Calculated properties

Q: What does r2SCAN meta-GGA give for BaSrNbMoO6 (P4/nmm)?
A: The D_calc is 6.32 g cm⁻³, the cohesive energy Ec is 6.21 eV atom⁻¹ and the DOS at EF is 0.067 per eV per atom.

Experiment gives Al(OH)3 (phase not stated) a density of 2420 kg/m³ (298 K).
Q: What does r2SCAN+D4 give for alumina trihydrate (R3c)?
A: The D_calc is 2.74 g cm⁻³ and the decomposition energy ΔEd (compound minus competing phases) is 26 meV per atom.

Task: estimate the HSE06 hybrid DFT result for Zr3Ni4Sb4 (I-42m).
Answer: calculated lowest direct bandgap 1.33 eV

Task: estimate the r2SCAN+U+rVV10 result for manganese dichloride (Pnma).
Answer: largest local moment 4.49 μB, spontaneous magnetization 0.00 T and ferromagnetic stabilization energy relative to the lowest competing magnetic order -18 meV per magnetic atom

Q: What does GGA-PBE give for Cs3GdBr2Cl4 (C2/c)?
A: The mean atomic volume is 47.2 Å^3/atom.

Q: What does HSE06 hybrid DFT give for HfTi2N3Cl3 (P2/c)?
A: The calculated bandgap is 2.00 eV.

Q: What does r2SCAN meta-GGA give for Ti2CN (P63/mmc)?
A: The mean atomic volume is 10.0 Å^3/atom.

Q: What does GGA-PBE give for Cr2PtAu (Cmmm)?
A: The largest local moment is 2.99 μB, the spontaneous magnetization is 0.00 T, the magnitude of the spin polarization at the Fermi level is 0.0 % and the ferromagnetic stabilization energy relative to the lowest competing magnetic order is -505 meV per magnetic atom.

Task: estimate the GGA-PBE result for double perovskite LiLa2ReO6.
Answer: heat of formation -2.60 eV atom⁻¹

Task: estimate the r2SCAN meta-GGA result for Ca6GaSiN2 (Fm-3m).
Answer: heat of formation -0.75 eV atom⁻¹

Task: estimate the PBE force theorem result for Ba3Mn2Ni4P6 (I4/mmm) (transition: Néel).
Answer: θCW (magnetic force theorem) -2801 K

Q: What does r2SCAN meta-GGA give for Yb2Al3Sn3 (Pmmm)?
A: The mean atomic volume is 21.9 Å^3/atom.

Q: What does r2SCAN meta-GGA give for Li3Mo6S8 (R3)?
A: The D_calc is 4.83 g cm⁻³, the decomposition energy ΔEd (compound minus competing phases) is 31 meV per atom, the cohesive energy Ec is 4.66 eV atom⁻¹ and the DOS at EF is 0.40 per eV per atom.

Task: estimate the r2SCAN meta-GGA result for Ba2B6O11 (Fdd2).
Answer: D_calc 4.13 g cm⁻³, decomposition energy ΔEd (compound minus competing phases) 18 meV per atom and cohesive energy Ec 6.64 eV atom⁻¹

Q: What does r2SCAN meta-GGA give for Pa3Os2RhP3 (P-6m2)?
A: The mean atomic volume is 18.2 Å^3/atom.

Task: estimate the r2SCAN meta-GGA result for Cu4Mn3O8 (P2/m) (remark: the magnetic order is undecided).
Answer: ferromagnetic stabilization energy relative to the lowest competing magnetic order 0.5 meV per magnetic atom

Task: estimate the a learned potential, on a structure that the potential relaxed and DFT didn't result for Ag3La3Mo20S46 (P1).
Answer: volume after relaxation with a machine-learning interatomic potential instead of DFT 18.54 Å^3/atom, MLIP formation energy (MLIP-relaxed structure, no DFT relaxation) -1.014 eV atom⁻¹ and MLIP energy above competing phases (MLIP-relaxed structure, no DFT relaxation) 46 meV per atom

Q: What does r2SCAN meta-GGA give for NaFe(SeO4)2 (C2/m)?
A: The D_calc is 3.78 g cm⁻³, the decomposition energy ΔEd (compound minus competing phases) is -15 meV per atom and the cohesive energy Ec is 3.90 eV atom⁻¹.

Task: estimate the r2SCAN+rVV10 result for LuHBr2 (P63/mmc).
Answer: D_calc 6.68 g cm⁻³

Experimentally, Ce2RhIn8 (P4/mmm) has a bulk modulus of 71.4 GPa (tetragonal Ho2CoGa8 type, powder, 295 K, high-pressure x-ray diffraction).
Q: What does r2SCAN meta-GGA give for Ce2RhIn8 (P4/mmm)?
A: The bulk modulus is 66 GPa.

In the lab, Fe2O3 (α, R-3c) shows a density of 5.24 g/cm³ (mineral).
Task: estimate the r2SCAN+U result for Fe2O3 (C2).
Answer: D_calc 5.06 g cm⁻³ and decomposition energy ΔEd (compound minus competing phases) 50 meV per atom

Q: What does r2SCAN+U fit to orders, Monte Carlo give for HeCoF3 (P4/mbm)?
A: The antiferromagnetic ordering temperature T_N by total-energy mapping is 567 K.

Q: What does HSE06 hybrid DFT give for Cs2AgNbSe4 (Fddd)?
A: The calculated bandgap is 2.24 eV.

Experimentally, LiGaSe2 (Pna21) has a band gap of 3.57 eV.
Q: What does HSE06 hybrid DFT give for lithium selenogallate (Pmc21)?
A: The calculated lowest direct bandgap is 2.34 eV.